CuH (copper hydride) [P63mc] by AM05 -> volume 7.7 A^3/atom [measured: volume 8.36 Å³/atom (diffraction)]
β-lead(II) fluoride by r2SCAN, corrected for spin-orbit coupling -> calculated minimum direct band gap 4.66 eV [measured: band gap 5.0 eV (CaF2 type, approximate)]
CsYTe3O8 [R-3] by r2SCANh -> volume 17.3 A^3/atom [measured: volume 17.48 Å³/atom (298 K, diffraction)]
spinel zinc thiochromite [Fd-3m] by vdW-DF3-opt2 -> isotropic shear modulus 39.5 GPa, polycrystalline Young's modulus E 104 GPa, Poisson's ratio (polycrystalline average) 0.313, elastic stiffness coefficient c11 136 GPa, elastic stiffness coefficient c12 70.8 GPa, elastic stiffness coefficient c13 70.8 GPa
beta-iron disilicide by r2SCANh -> volume 12.1 A^3/atom [measured: volume 12.54 Å³/atom (diffraction)]
CaC2 (calcium carbide) [I4/mmm] by AM05 -> calculated band gap 1.14 eV
rock-salt BaS [Fm-3m] by r2SCAN+rVV10 -> bulk elastic modulus 47 GPa [measured: bulk modulus 55.6 GPa]
NaLiHSiB3O8 [P21/c] by revPBE -> elastic stiffness coefficient c33 113 GPa, elastic stiffness coefficient c44 26.7 GPa, elastic stiffness coefficient c66 25.0 GPa
Eu2ZnGe2OS6 [P-421m] by r2SCAN meta-GGA -> volume 22.5 A^3/atom
Ba3Bi2TeO9 [P-3c1] by vdW-DF2 -> volume 17.9 A^3/atom [measured: volume 16.41 Å³/atom (diffraction)]
Ni3Sn4 [C2/m] by optB86b-vdW -> lattice constant a 12.206 Å, cell parameter along the b axis 4.062 Å, c-axis lattice parameter 5.237 Å, angle between the a and c axes 105.11 ° [measured: a = 12.214, b = 4.06, c = 5.219 Å (diffraction, on the paper's own axes)]
pyrope (Mg3Al2Si3O12) by BLYP (remark: the highest polar mode's) -> zone-center TO phonon frequency 914 cm^-1
chalcostibite CuSbS2 [Pnma] by revPBE -> volume 22.1 A^3/atom [measured: volume 20.70 Å³/atom (diffraction)]
ScPd [Pm-3m] by optB86b-vdW -> formation enthalpy -0.92 eV/atom [measured: formation enthalpy -179 kJ/mol]
alpha-titanium [P63/mmc] by r2SCANh -> elastic stiffness coefficient c33 214 GPa, elastic stiffness coefficient c44 67.1 GPa, elastic stiffness coefficient c66 64.3 GPa [measured: C33 180.7 GPa (α, hexagonal close-packed, single crystal, 298 K, adiabatic), C44 46.7 GPa (hcp), C66 35 GPa (hcp)]
YB6 (yttrium hexaboride) [Pm-3m] by rev-vdW-DF2 -> lattice constant a 4.087 Å [measured: a = 4.07 Å (D2_1 (CaB6 type))]
hexagonal cadmium selenide by DFT (PBEsol) -> volume 28.1 A^3/atom [measured: volume 28.05 Å³/atom (diffraction)]
Mn3O4 (trimanganese tetraoxide) [I41/amd] by MS2 -> formation enthalpy -1.87 eV/atom [measured: formation enthalpy -1386.6 kJ/mol (298 K)]
cubic europium(II) fluoride by B3LYP -> lattice constant a 5.899 Å [measured: a = 5.8 Å (fluorite, 298 K)]
PbCl2-type thorium disulfide [Pnma] by vdW-DF-cx -> formation enthalpy -2.12 eV/atom [measured: formation enthalpy -626.3 kJ/mol, or -2.164 eV/atom (298 K)]
A15 V3Ir by DFT (PBEsol) -> lattice constant a 4.729 Å [measured: a = 4.788 Å (experimental value quoted from ICSD 104591)]
scheelite-type barium tungstate [I41/a] by DFT (PBEsol) -> volume 16.4 A^3/atom
γ-germanium nitride [Fd-3m] by r2SCAN meta-GGA -> volume 10.0 A^3/atom
chalcopyrite cadmium germanium phosphide [I-42d], r²SCAN-relaxed geometry by DD-RSH-CAM with spin-orbit coupling -> calculated minimum direct band gap 1.70 eV [measured: band gap 1.72 eV (chalcopyrite)]